Simulation summary

LaScNi₁₀ (Pmmm, no. 47) | r²SCAN | a-axis length 3.932 angstrom | length of lattice vector b 4.817 angstrom | c 8.394 angstrom
Zr₂Ta₂WC₅ (Cm, no. 8) | r²SCAN | a-axis length 5.547 angstrom | length of lattice vector b 3.202 angstrom | c 13.21 angstrom
KAgCO3 (Ibca), N substituting for O (4-fold site), 1 in 12 | HSE06 | a-axis length 5.955 angstrom | length of lattice vector b 6.121 angstrom | c 20.30 angstrom | mean dopant–nearest-neighbour distance 1.330 angstrom | relative change in volume per atom 1.573 %
CrRhPt14 (P4/mmm), Zn substituting for Pt (site 5 of 5), 1 in 28 | PBEsol | a-axis length 5.500 angstrom | c 7.783 angstrom | mean distance between the dopant and its 12 nearest neighbours 2.725 angstrom | relative change in volume per atom -0.369 %
Al₂PAs (R3, no. 146), substitutional germanium impurity at the aluminum site (site 3 of 4), 1 in 16 | r²SCAN | a-axis length 9.681 angstrom | c 11.90 angstrom | mean distance between the dopant and its 4 nearest neighbours 2.531 angstrom | relative change in volume per atom 0.256 %
In₂SnO₅ (Cmcm, no. 63), substitutional gallium impurity at the indium site, 1 in 8 | r²SCAN | a-axis length 3.975 angstrom | length of lattice vector b 10.65 angstrom | c 10.48 angstrom | mean distance between the dopant and its 6 nearest neighbours 2.123 angstrom | relative change in volume per atom -1.934 %
A15 Ti₃Au, substitutional tungsten impurity at the gold site, 1 in 8 | r²SCAN | a-axis length 5.088 angstrom | mean distance between the dopant and its 12 nearest neighbours 2.811 angstrom | relative change in volume per atom 0.217 %
Ti2AlN (P63/mmc), Na substituting for Al, 1 in 8 | r²SCAN | a-axis length 2.993 angstrom | c 13.74 angstrom | mean distance between the dopant and its 12 nearest neighbours 2.955 angstrom | relative change in volume per atom 1.944 %
Al₄NPAs₂ (Pmm2, no. 25), substitutional carbon impurity at the nitrogen site, 1 in 4 | r²SCAN | a-axis length 3.668 angstrom | length of lattice vector b 7.587 angstrom | c 5.341 angstrom | mean distance between the dopant and its 4 nearest neighbours 2.003 angstrom | relative change in volume per atom 0.479 %
In₃AlAsSb₃ (P3m1, no. 156), substitutional phosphorus impurity at the arsenic site, 1 in 4 | r²SCAN | a-axis length 4.461 angstrom | c 14.77 angstrom | mean distance between the dopant and its 4 nearest neighbours 2.593 angstrom | relative change in volume per atom -0.583 %
TaIrRh (P6₃/mmc, no. 194) | r²SCAN | a-axis length 4.390 angstrom | c 5.458 angstrom | volumetric mass density 17.36 g cm⁻³ | average nearest-neighbor distance 2.599 angstrom | shortest interatomic contact 2.534 angstrom
Mg₂HgTe₃ (Cc, no. 9), substitutional silver impurity at the magnesium site (site 1 of 2), 25% Ag | r²SCAN | a-axis length 7.935 angstrom | length of lattice vector b 13.69 angstrom | c 8.000 angstrom | mean distance between the dopant and its 4 nearest neighbours 2.767 angstrom | relative change in volume per atom -1.185 %
In₆P₂As₃Sb (P3m1, no. 156) | r²SCAN | a-axis length 3.989 angstrom | c 20.11 angstrom
Ba2P (Cmce), S substituting for P, 1 in 8 | PBEsol | a-axis length 4.541 angstrom | length of lattice vector b 7.796 angstrom | c 15.93 angstrom | mean distance between the dopant and its 6 nearest neighbours 3.147 angstrom | relative change in volume per atom -1.951 %
MnP₄ (Cc, no. 9), substitutional arsenic impurity at the phosphorus site (site 8 of 8), 1 in 32 | r²SCAN | a-axis length 5.110 angstrom | length of lattice vector b 10.53 angstrom | c 10.89 angstrom | mean distance between the dopant and its 4 nearest neighbours 2.291 angstrom | relative change in volume per atom 0.728 %
L10 CoNi (P4/mmm) | PBEsol | a-axis length 2.422 angstrom | c 3.536 angstrom | volumetric mass density 9.421 g cm⁻³ | average nearest-neighbor distance 2.422 angstrom | shortest interatomic contact 2.422 angstrom
In₂GaPAs₂ (P1, no. 1), substitutional germanium impurity at the phosphorus site, 1 in 6 | r²SCAN | a-axis length 5.884 angstrom | length of lattice vector b 7.250 angstrom | c 8.352 angstrom | mean distance between the dopant and its 4 nearest neighbours 2.548 angstrom | relative change in volume per atom 0.674 %
FeB (Cmcm, no. 63) | PBEsol | a-axis length 2.832 angstrom | length of lattice vector b 7.385 angstrom | c 2.954 angstrom | volumetric mass density 7.165 g cm⁻³ | average nearest-neighbor distance 1.963 angstrom | shortest interatomic contact 1.817 angstrom [measured: a = 2.951, b = 7.564, c = 2.953 Å (powder, X-ray diffraction, on the paper's own axes); FeB (Pnma): density 6.71 g/cm³ (X-ray density)]
Y₆BiSe₅ (C2/m, no. 12), substitutional tellurium impurity at the selenium site (site 2 of 3), 1 in 15 | r²SCAN | a-axis length 7.197 angstrom | length of lattice vector b 12.48 angstrom | c 7.225 angstrom | mean distance between the dopant and its 6 nearest neighbours 3.103 angstrom | relative change in volume per atom 1.234 %
Zr3AlC2 MAX phase (P63/mmc) | r²SCAN | a-axis length 3.336 angstrom | c 19.93 angstrom [measured: a = 3.33, c = 19.95 Å]
TiTa₂NbC₄ (P4mm, no. 99), substitutional molybdenum impurity at the tantalum site (site 1 of 2), 1 in 8 | r²SCAN | a-axis length 3.138 angstrom | c 8.842 angstrom | mean distance between the dopant and its 6 nearest neighbours 2.224 angstrom | relative change in volume per atom -0.472 %
ScGa2AlN4 (Pm), Hf substituting for Sc, 1 in 4 | PBEsol | a-axis length 5.209 angstrom | length of lattice vector b 3.253 angstrom | c 5.641 angstrom | mean distance between the dopant and its 4 nearest neighbours 2.045 angstrom | relative change in volume per atom 1.058 %
Ra₂TeF₂ (I4/mmm, no. 139) | HSE06 | a-axis length 4.489 angstrom | c 14.49 angstrom | volumetric mass density 7.026 g cm⁻³ | average nearest-neighbor distance 2.945 angstrom | shortest interatomic contact 2.735 angstrom
Ru₂B₃ (P6₃/mmc, no. 194), substitutional chlorine impurity at the boron site (6-fold site), 1 in 24 | r²SCAN | a-axis length 2.949 angstrom | c 12.78 angstrom | mean distance between the dopant and its 6 nearest neighbours 2.289 angstrom | relative change in volume per atom 2.873 %
Cd₄Hg₂Se₅Te (P3m1, no. 156), substitutional aluminum impurity at the mercury site (site 2 of 2), 1 in 6 | r²SCAN | a-axis length 4.404 angstrom | c 21.41 angstrom | mean distance between the dopant and its 4 nearest neighbours 2.433 angstrom | relative change in volume per atom -0.543 %
YZnGa3 (I4mm) | r²SCAN | a-axis length 4.192 angstrom | c 10.51 angstrom | volumetric mass density 6.538 g cm⁻³ | average nearest-neighbor distance 2.585 angstrom | shortest interatomic contact 2.363 angstrom
InAl₂As₂Sb (Pm, no. 6), substitutional titanium impurity at the indium site (next to 3 As and 1 Sb), 1 in 4 | r²SCAN | a-axis length 7.236 angstrom | length of lattice vector b 4.203 angstrom | c 10.40 angstrom | mean distance between the dopant and its 4 nearest neighbours 2.575 angstrom | relative change in volume per atom -1.340 %
CsMgInAs2 (C2/m) | r²SCAN | a-axis length 14.16 angstrom | length of lattice vector b 4.440 angstrom | c 10.48 angstrom | volumetric mass density 4.297 g cm⁻³ | average nearest-neighbor distance 2.865 angstrom | β (conventional cell) 98.29 deg
Mn2ZnGa (P4/mmm) | r²SCAN | a-axis length 3.855 angstrom | c 3.684 angstrom
Sr2NiWO6 (I4/m) | r²SCAN | a-axis length 5.555 angstrom | c 7.956 angstrom [measured: a = 5.564, c = 7.902 Å (292 K, powder XRD)]
FePd2Se2 (Ibam) | PBEsol | a-axis length 5.856 angstrom | length of lattice vector b 10.43 angstrom | c 5.008 angstrom | volumetric mass density 9.264 g cm⁻³ | average nearest-neighbor distance 2.362 angstrom | average bond length from Se to its 7 closest atoms 2.566 angstrom [measured: a = 5.96, b = 10.576, c = 5.078 Å (single crystal, 295 K, single-crystal X-ray diffraction, on the paper's own axes)]
La₃ZnO₆ (Cmc2₁, no. 36), substitutional aluminum impurity at the zinc site, 1 in 4 | r²SCAN | a-axis length 9.434 angstrom | length of lattice vector b 11.80 angstrom | c 5.670 angstrom | mean distance between the dopant and its 4 nearest neighbours 1.786 angstrom | relative change in volume per atom -0.437 %